A P-for-O substitution (PO) (next to 4 Zn) in MgZn<sub>3</sub>O<sub>4</sub> (P-4m2) (1/16 substitution) was studied in DFT (PBEsol) (remark: doubtful), where its net spin magnetic moment per cell equals 0.333 μ_B and its highest spin magnetic moment among all atomic sites equals 0.084 μ_B.
A (110) slab of HfZrO<sub>4</sub> (I4<sub>1</sub>/a) (film 7.1 angstroms in thickness) was studied in DFT (PBEsol), where its surface energy γ equals 1.15 J m-2.
The (100) surface of matlockite-type SrFBr (P4/nmm) (6.3 Å film) was studied in rVV10, where its ionisation energy equals 5.46 eV.
When TiO2 (P42/mnm) is measured, the volume is 10.41 Å³/atom (diffraction). TiO<sub>2</sub>(B) was studied in MACE-MPA-0 (machine-learned potential), where its volume equals 12.3 Å³ per atom.
Hf<sub>2</sub>ZrTiO<sub>8</sub> (I-4) was studied in WC, where its harmonic mean of the directional hole effective masses equals 1.565 mₑ.
InGa2AlAs2N2 (Cm) was studied in DFT (r2SCAN), where its volume equals 17.5 Å³ per atom.
The (11-20) surface of Sn2Si3C2Ge3 (R3m) (5.6 Å film) was studied in DFT (r2SCAN), where its work function φ equals 4.87 eV.
A neutral S vacancy (site 1 of 6) in a sheet of As2S3 (20-atom cell, S-rich) was studied in DFT (PBEsol), where its defect formation enthalpy ΔH<sub>f</sub> equals 0.55 eV.
The (100) surface of In2GaN3 (Cmc21) (15.6 Å film) was studied in DFT (PBE), where its surface energy γ equals 1.38 J m-2.
A neutral Au vacancy defect (VAu) (16-fold site) in CaAu<sub>5</sub> (F-43m) (periodic cell with 24 atoms) was studied in DFT (PBE), where its density of states N(E) averaged over approximately E<sub>F</sub> ± 0.4 eV equals 0.292 states/eV per atom.
Within DFT (PBEsol), a (010) slab of TiPtSi (Pnma) (film 9.4 angstroms in thickness) is found to have a surface energy γ of 2.56 J m-2.
A (11-20) slab of HgZn<sub>3</sub>S<sub>4</sub> (P3m1) (film 3.9 angstroms in thickness) was studied in PET-OMAD-S (machine-learned potential), where its surface energy γ equals 0.30 J m-2.
Within DFT (r2SCAN), a Sb-for-Sn substitution (SbSn) in A15 Zr<sub>3</sub>Sn (Pm-3n) (1/8 substitution) is found to have an energy of substitution of -0.31 eV.
Within AM05, the (11-20) surface of InGaZnO4 (R3m) (6.6 Å film) (remark: doubtful: it includes the strain energy of another functional's geometry) is found to have a surface energy γ of 1.11 J m-2.
In the lab, undoped SiC (24-layer polytype, R3m) shows a band gap of 2.73 eV (the lowest indirect exciton gap, at an unstated temperature). Within GFN1-xTB (tight binding), a B-for-Si substitution (BSi) (site 4 of 8) in 24R-SiC (12.5% B-doped) is found to have a calculated largest E<sub>g</sub> near the Fermi energy of 1.491 eV and a calculated E<sub>gap</sub> (HOMO-LUMO) of 0.000 eV.
Measurements on AlP (F-43m) find a = 5.463 Å. zinc-blende AlP (F-43m) was studied in DFT (PBE), where its unit cell dimension a equals 5.511 angstrom.
Within hybrid DFT (HSE06), a neutral As vacancy defect (VAs) in In<sub>3</sub>PAs<sub>2</sub> (I-4m2) (30-atom simulation cell, -1.5% equibiaxial strain parallel to (001)) is found to have a highest spin magnetic moment among all atomic sites of 0.058 μ_B.
Within DFT (PBEsol), a Bi-for-Nb substitution (BiNb) in BaNbS<sub>3</sub> (P6<sub>3</sub>/mmc) (1/6 substitution) (remark: doubtful: the average over energy may be far from the value at the Fermi level itself, and can even change the other way) is found to have a density of states N(E) averaged over approximately E<sub>F</sub> ± 0.4 eV of 0.163 states/eV per atom.
Within DFT (PBEsol), a (110) slab of TiNiSi (F-43m) (film 5.9 angstroms in thickness) is found to have a surface energy γ of 2.62 J m-2.
MgZnSi2N4 (Pc) was studied in PET-MAD-S 1.6 (machine-learned potential), where its energy of mixing ΔE<sub>mix</sub> (reference states: ZnSiN<sub>2</sub> and MgSiN<sub>2</sub>, both in space group Pna21) equals -3.642 meV atom⁻¹.
Pb<sub>2</sub>MgMoO<sub>6</sub> (I4/m) was studied in r2SCAN+rVV10, where its calculated electronic band gap equals 1.69 eV.
In the lab, bulk AlPO4 (phase not stated) shows an optical gap of 8.1 eV. Within DFT (PBEsol), a (001) slab of AlPO<sub>4</sub> (P2<sub>1</sub>) (film 4.5 angstroms in thickness) is found to have a calculated electronic band gap of 5.49 eV.
A (100) slab of Sr<sub>2</sub>HfTiO<sub>6</sub> (I4/m) (film 11.3 angstroms in thickness) was studied in DFT (PBE), where its surface energy γ equals 1.01 J m-2.
Within DFT (PBE), a (110) slab of LiPd<sub>2</sub>Cu (Fm-3m) (film 8.5 angstroms in thickness) is found to have a surface energy γ of 1.20 J m-2.